Computed values

Task: estimate the r2SCAN meta-GGA result for O₆PtSbZn [#163].
Answer: cell volume per atom 11.3 Å3/atom

Experimentally, BaBi2Mg2 (P-3m1) has a volume of 33.63 Å³/atom (diffraction).
Q: What does r²SCAN+rVV10 give for BaBi₂Mg₂ [#139]?
A: The cell volume per atom is 32.0 Å3/atom.

As measured, As2O8SrZn2 (P21/c) has a volume of 14.89 Å³/atom (diffraction).
Task: estimate the r2SCAN meta-GGA result for As₂O₈SrZn₂ [#14].
Answer: cell volume per atom 14.9 Å3/atom

When NpIr2 (Fd-3m) is measured, the volume is 17.64 Å³/atom (diffraction).
Task: estimate the r2SCAN meta-GGA result for NpIr2 [Fd-3m].
Answer: cell volume per atom 18.1 Å3/atom